Task: estimate the r2SCAN result for Ag_Ni in Ni3Sn-type Ni3In (5.56% Ag doping).
Answer: a-axis lattice constant 5.331 angstrom, c-axis lattice parameter 4.220 angstrom, mean dopant-site bond length (CN = 12) 2.681 angstrom and per-atom volume change ΔV/V0 2.232 %

Q: What does r2SCAN give for La_Sr in In1 Mg2 Sn1 Sr1 in I4mm (on 1 of 9 sublattice sites)?
A: The a-axis lattice constant is 4.701 angstrom, the c-axis lattice parameter is 12.58 angstrom, the mean dopant-site bond length (CN = 16) is 3.754 angstrom and the per-atom volume change ΔV/V0 is -0.571 %.

Task: estimate the r2SCAN result for Cd substituting for Au in Cs5AuAs2 in R-3m (1 in 4).
Answer: a-axis lattice constant 6.288 angstrom, c-axis lattice parameter 28.59 angstrom, mean dopant-site bond length (CN = 2) 2.525 angstrom and per-atom volume change ΔV/V0 1.359 %

Task: estimate the r2SCAN result for Cu2PS4 in I-42m.
Answer: a-axis lattice constant 5.478 angstrom, c-axis lattice parameter 9.047 angstrom, ρ 3.503 g/cc, average nearest-neighbor distance ⟨dNN⟩ 2.120 angstrom and shortest nearest-neighbor distance 2.059 angstrom

Task: estimate the r2SCAN result for Zn substituting for Ga (site 1 of 2) in In3Ga2Al3As8 in Cm (1 in 6).
Answer: a-axis lattice constant 7.127 angstrom, b lattice parameter 4.115 angstrom, c-axis lattice parameter 27.19 angstrom, mean dopant-site bond length (CN = 4) 2.484 angstrom and per-atom volume change ΔV/V0 -0.172 %

Task: estimate the r2SCAN result for Bi_Te in Cu3 S3 Te1 V1 in R3m (on 1 of 4 sublattice sites).
Answer: a-axis lattice constant 7.945 angstrom, c-axis lattice parameter 9.165 angstrom, mean dopant-site bond length (CN = 4) 2.673 angstrom and per-atom volume change ΔV/V0 0.224 %

Task: estimate the r2SCAN result for As1 Ga6 P5 in P-4m2.
Answer: a-axis lattice constant 3.881 angstrom and c-axis lattice parameter 16.44 angstrom

Task: estimate the r2SCAN result for Al_Ni in Ni1 Si1 Zr1 in P4/nmm (on 1 of 8 sublattice sites).
Answer: a-axis lattice constant 3.767 angstrom, c-axis lattice parameter 6.453 angstrom, mean dopant-site bond length (CN = 12) 2.667 angstrom and per-atom volume change ΔV/V0 1.191 %

Task: estimate the r2SCAN result for Nb_W (next to 6 Mo and 2 W) in Mo7 W5 in C2/m (on 1 of 15 sublattice sites).
Answer: a-axis lattice constant 13.39 angstrom, b lattice parameter 3.159 angstrom, c-axis lattice parameter 8.954 angstrom, mean dopant-site bond length (CN = 8) 2.754 angstrom and per-atom volume change ΔV/V0 0.285 %

Task: estimate the r2SCAN result for Ga_In in a sheet of In1 Si1 Te3 (on 1 of 6 sublattice sites).
Answer: a-axis lattice constant 7.086 angstrom, thickness between the outermost atoms 3.803 angstrom, mean dopant-site bond length (CN = 6) 2.903 angstrom and relative variation of the area per atom -0.897 %

Q: What does r2SCAN+D3(BJ) give for Re substituting for Ta (site 3 of 3) in TaSe2 in P-6m2 (1 in 12)?
A: The a-axis lattice constant is 3.428 angstrom, the c-axis lattice parameter is 25.68 angstrom, the mean dopant-site bond length (CN = 6) is 2.535 angstrom and the per-atom volume change ΔV/V0 is -0.990 %.

Q: What does r2SCAN give for Ta substituting for Zr in Zr2V3Cr in R-3m (1 in 8)?
A: The a-axis lattice constant is 5.303 angstrom, the c-axis lattice parameter is 11.76 angstrom, the mean dopant-site bond length (CN = 16) is 3.011 angstrom and the per-atom volume change ΔV/V0 is -1.179 %.

Task: estimate the r2SCAN result for Mn substituting for V in B2 VRu in Pm-3m (1 in 16).
Answer: a-axis lattice constant 2.996 angstrom and mean dopant-site bond length (CN = 8) 2.637 angstrom

Q: What does PBEsol give for Er_Y (next to 1 Sn, 6 Y and 7 Zn) in Sn1 Y4 Zn3 in R-3m (on 1 of 16 sublattice sites)?
A: The a-axis lattice constant is 5.037 angstrom, the c-axis lattice parameter is 24.91 angstrom, the mean dopant-site bond length (CN = 14) is 3.263 angstrom and the per-atom volume change ΔV/V0 is 0.006 %.

Task: estimate the r2SCAN result for Cd_Al (site 2 of 2) in Al2 As1 B4 N5 in R3 (on 1 of 8 sublattice sites).
Answer: a-axis lattice constant 5.021 angstrom, c-axis lattice parameter 15.25 angstrom, mean dopant-site bond length (CN = 4) 2.177 angstrom and per-atom volume change ΔV/V0 1.966 %

Q: What does r2SCAN give for Sc2 Se1 Si1 in R-3m?
A: The a-axis lattice constant is 3.848 angstrom, the c-axis lattice parameter is 19.32 angstrom, the ρ is 3.961 g/cc, the average nearest-neighbor distance ⟨dNN⟩ is 2.718 angstrom and the average bond length from Se to its 6 closest atoms is 2.798 angstrom.

Q: What does r2SCAN give for Ga substituting for Si in Cu2MnSiS4 in I-42m (1 in 5)?
A: The a-axis lattice constant is 5.350 angstrom, the c-axis lattice parameter is 10.33 angstrom, the mean dopant-site bond length (CN = 4) is 2.278 angstrom and the per-atom volume change ΔV/V0 is 0.667 %.

Task: estimate the r2SCAN result for In_Hg in Cd2 Hg1 Te4 Zn1 in Pm (on 1 of 4 sublattice sites).
Answer: a-axis lattice constant 7.478 angstrom, b lattice parameter 4.569 angstrom, c-axis lattice parameter 7.939 angstrom, mean dopant-site bond length (CN = 4) 2.873 angstrom and per-atom volume change ΔV/V0 1.101 %

Q: What does r2SCAN give for Si substituting for Ge in TaGe2 in P3212 (1 in 18)?
A: The a-axis lattice constant is 4.961 angstrom, the c-axis lattice parameter is 6.734 angstrom, the mean dopant-site bond length (CN = 10) is 2.757 angstrom and the per-atom volume change ΔV/V0 is -0.573 %.

Q: What does r2SCAN give for In_Sc (8-fold site) in S1 Sb3 Sc5 in P63/mcm (3.33% In doping)?
A: The a-axis lattice constant is 8.487 angstrom, the c-axis lattice parameter is 6.185 angstrom, the mean dopant-site bond length (CN = 8) is 3.098 angstrom and the per-atom volume change ΔV/V0 is 0.688 %.

Task: estimate the r2SCAN result for Bi5 In1 La2 in Cmmm.
Answer: a-axis lattice constant 9.671 angstrom, b lattice parameter 9.963 angstrom and c-axis lattice parameter 5.119 angstrom

Q: What does PBEsol give for Ni_Co (next to 10 Co and 2 Hf) in Co8 Hf1 in I4/mmm (on 1 of 24 sublattice sites)?
A: The a-axis lattice constant is 7.571 angstrom, the c-axis lattice parameter is 3.569 angstrom, the mean dopant-site bond length (CN = 12) is 2.543 angstrom and the per-atom volume change ΔV/V0 is -0.030 %.

Q: What does PBEsol give for a film with its surfaces parallel to the (101) planes of Al4 Cr1 (~12 Å slab cut parallel to the {215} planes of the tetragonal parent structure)?
A: The a-axis lattice constant is 4.866 angstrom, the b lattice parameter is 4.866 angstrom, the average nearest-neighbor distance ⟨dNN⟩ is 2.604 angstrom and the thickness between the outermost atoms is 11.55 angstrom.

Task: estimate the r2SCAN result for a vanadium-on-Ti substitution in Ag2 Ba1 F8 Ti1 in P2/m (on 1 of 4 sublattice sites).
Answer: a-axis lattice constant 4.519 angstrom, b lattice parameter 7.600 angstrom, c-axis lattice parameter 5.502 angstrom, mean dopant-site bond length (CN = 6) 1.858 angstrom and per-atom volume change ΔV/V0 -0.315 %

Task: estimate the rVV10 result for Ge1 Sb2 Se1 Te3 in Cm.
Answer: a-axis lattice constant 7.434 angstrom, b lattice parameter 4.287 angstrom and c-axis lattice parameter 27.62 angstrom

Task: estimate the HSE06 result for MgPb2Sn2S5 in R3m.
Answer: a-axis lattice constant 4.064 angstrom, c-axis lattice parameter 50.34 angstrom, ρ 5.788 g/cc, average nearest-neighbor distance ⟨dNN⟩ 2.848 angstrom and shortest nearest-neighbor distance 2.698 angstrom

Q: What does r2SCAN give for Mg6Pt5Au in P2/m?
A: The a-axis lattice constant is 4.636 angstrom, the b lattice parameter is 5.949 angstrom and the c-axis lattice parameter is 6.927 angstrom.

Task: estimate the PBEsol result for Zr_Gd in Gd1 Rb1 Te4 in P4/nbm (on 1 of 4 sublattice sites).
Answer: a-axis lattice constant 6.734 angstrom, c-axis lattice parameter 9.021 angstrom, mean dopant-site bond length (CN = 8) 3.000 angstrom and per-atom volume change ΔV/V0 -1.392 %

Experiment gives BiF3 (Pnma) a = 6.56, b = 7.017, c = 4.845 Å (powder XRD, on the paper's own axes). Experiment gives BiF3 (cubic, Fm-3m) a density of 8.3 g/cm³ (298 K).
Q: What does HSE06 give for orthorhombic BiF3?
A: The a-axis lattice constant is 6.527 angstrom, the b lattice parameter is 7.015 angstrom, the c-axis lattice parameter is 5.106 angstrom, the ρ is 7.556 g/cc, the average nearest-neighbor distance ⟨dNN⟩ is 2.269 angstrom and the shortest nearest-neighbor distance is 2.199 angstrom.

Task: estimate the PBEsol result for Cr_Fe (next to 4 Co, 4 Fe and 4 Pd) in Co2 Fe5 Ni1 Pd2 in P4/mmm (10% Cr doping) (remark: doubtful).
Answer: a-axis lattice constant 2.615 angstrom, c-axis lattice parameter 17.26 angstrom, mean dopant-site bond length (CN = 12) 2.574 angstrom and per-atom volume change ΔV/V0 -0.363 %

Task: estimate the r2SCAN result for Nb2PtPd9 in P4/mmm.
Answer: a-axis lattice constant 3.936 angstrom and c-axis lattice parameter 11.78 angstrom

Task: estimate the r2SCAN result for Ca1 Pd2 Sn1 in P63/mmc.
Answer: a-axis lattice constant 4.566 angstrom and c-axis lattice parameter 9.208 angstrom